Computed values

ordered Mg₀.₅Cd₀.₅Se (R3m, rhombohedral), +1% biaxial strain in the (10-10) plane; DFT-PBE; volume 29 Å³ per atom
HfNb₂O₈Zr (Amm2, orthorhombic), +2% biaxial strain in the (001) plane; PET-MAD-S 1.6 (machine-learned potential); volume 11 Å³ per atom
β-Ti; revPBE; volume 18 Å³ per atom [experiment: volume 17.68 Å³/atom (298 K, diffraction)]
C₅Si₃Ti₂ (R3m, rhombohedral), -0.8% uniaxial strain along [1-100]; SevenNet-l3i5+D3(BJ) (machine-learned potential); volume 11 Å³ per atom
W2NbCrN4 (P3m1), +2% biaxial strain in the (0001) plane; DFT-r2SCAN; volume 10 Å³ per atom
AgLiO (P4/mmm, tetragonal), at 2.5 GPa; DFT-r2SCAN; volume 12 Å³ per atom
C₅Ge (P3m1, trigonal), +2.4% biaxial strain in the (0001) plane; DFT-r2SCAN; volume 8 Å³ per atom
Ag₆InSn (P4/mmm, tetragonal), -1.5% biaxial strain in the (001) plane; DFT-r2SCAN; volume 19 Å³ per atom